{"compound": "AgVTe3O12", "space_group": "P2", "method": "r2SCAN", "net magnetic moment [μB per atom]": 0.00}
{"compound": "Heusler ZnCo2Ge", "method": "vdW-DF-cx", "net magnetic moment [μB per atom]": 0.03}
{"compound": "cubic SrRuO3", "space_group": "Pm-3m", "measured": "SrRuO3 (Pnma): net moment = 0.324 μB/atom (roughly, extrapolated to 0 K, by SQUID magnetometry, on a single crystal)", "method": "vdW-DF-cx", "remark": "not the ground state", "net magnetic moment [μB per atom]": 0.34}
{"compound": "Li3Ni3AgO8", "space_group": "R-3m", "method": "LDA (VWN)", "net magnetic moment [μB per atom]": 0.18}
{"compound": "La2MnFeO6", "space_group": "R-3", "system": "[0001] axis strained uniaxially by +2%", "method": "LDA", "remark": "not the ground state", "net magnetic moment [μB per atom]": 0.10}
{"compound": "NbVSe4", "space_group": "P-6m2", "method": "TPSS", "net magnetic moment [μB per atom]": 0.17}
{"compound": "MnNBr", "space_group": "P-6m2", "system": "at the lattice parameters of ReNBr", "method": "rVV10", "net magnetic moment [μB per atom]": 0.74}
{"compound": "IrRu3", "space_group": "Cmmm", "system": "at a pressure of 4 GPa", "method": "LDA (VWN)", "net magnetic moment [μB per atom]": 0.37}
{"compound": "Ba4HfV3O12", "space_group": "Cmmm", "method": "PBE+U", "net magnetic moment [μB per atom]": 0.15}
{"compound": "LiVSiO4", "space_group": "Cmcm", "method": "r2SCAN", "net magnetic moment [μB per atom]": 0.00}
{"compound": "ErVO4", "space_group": "I-4m2", "method": "PBEsol", "net magnetic moment [μB per atom]": 0.50}
{"compound": "KMnVO4", "space_group": "Pnma", "method": "r2SCAN", "net magnetic moment [μB per atom]": 0.00}
{"compound": "NbCo2Ni", "space_group": "P4/mmm", "system": "at the lattice parameters of NbCo2Al", "method": "RPBE", "remark": "doubtful: the run may have ended in a false, metastable or unconverged electronic or spin state", "net magnetic moment [μB per atom]": 0.00}
{"compound": "CuSnF6", "space_group": "R-3", "method": "LDA", "net magnetic moment [μB per atom]": 0.12}
{"compound": "Fe3CoPd2", "space_group": "P3m1", "method": "MS2", "net magnetic moment [μB per atom]": 1.83}
{"compound": "InCrO3", "space_group": "R3c", "system": "+2% biaxial strain parallel to (11-20)", "method": "LDA", "net magnetic moment [μB per atom]": 0.60}
{"compound": "MnCl2", "space_group": "C2/m", "system": "[100] axis strained uniaxially by -1%", "method": "rev-vdW-DF2", "net magnetic moment [μB per atom]": 0.00}
{"compound": "CoCuIn", "space_group": "P63/mmc", "method": "PW91", "net magnetic moment [μB per atom]": 0.36}
{"compound": "K2MnNiF7", "space_group": "Imma", "method": "r2SCAN", "net magnetic moment [μB per atom]": 0.18}
{"compound": "Cu2Mn2AsP", "space_group": "P4mm", "method": "PW91", "remark": "not the ground state", "net magnetic moment [μB per atom]": 0.81}
{"compound": "Co3Sn2S2", "space_group": "R-3m", "system": "+0.5% biaxial strain parallel to (0001)", "measured": "unstrained Co3Sn2S2 (R-3m): saturation moment per atom = 0.1412 μB (single crystal, 50 K, saturation magnetisation from M-H loop)", "method": "HSE06", "net magnetic moment [μB per atom]": 0.14}
{"compound": "MnRu2Al", "space_group": "I4/mmm", "system": "-3% biaxial strain parallel to (001)", "method": "LDA", "net magnetic moment [μB per atom]": 0.00}
{"compound": "NiWO4", "space_group": "P2/c", "system": "+3% uniaxial strain along [100], other dimensions held", "method": "PBEsol", "remark": "not the ground state", "net magnetic moment [μB per atom]": 0.33}
{"compound": "Mn2BiCl", "space_group": "P4mm", "method": "vdW-DF-cx", "net magnetic moment [μB per atom]": 0.00}
{"compound": "CsFeS2", "space_group": "Immm", "system": "+1.5% [010] uniaxial strain, lateral dimensions fixed", "method": "r2SCAN+rVV10", "net magnetic moment [μB per atom]": 0.00}
{"compound": "InCr2FeO4F4", "system": "nanosheet", "method": "HSE06", "remark": "not the ground state", "net magnetic moment [μB per atom]": 0.92}
{"compound": "Mn2Cu3Ni3", "space_group": "P4mm", "system": "at the lattice parameters of Mn2Pt3Ni3", "method": "PBEsol", "net magnetic moment [μB per atom]": 1.15}
{"compound": "V2GeO4F2", "space_group": "Pnma", "method": "HSE06", "net magnetic moment [μB per atom]": 0.44}
{"compound": "FeNiB", "space_group": "Fmmm", "system": "(010) biaxial strain, ε∥ = -3%, ε⊥ = 0", "method": "optB88-vdW", "net magnetic moment [μB per atom]": 0.50}
{"compound": "PdPtNi", "space_group": "P3m1", "method": "PBEsol", "net magnetic moment [μB per atom]": 0.47}
{"compound": "K2Fe2ZnO4", "space_group": "C2/c", "method": "r2SCAN", "net magnetic moment [μB per atom]": 0.00}
{"compound": "LiFeAs", "space_group": "P4/nmm", "system": "[001] axis strained uniaxially by +0.5%", "method": "PBEsol", "net magnetic moment [μB per atom]": 0.10}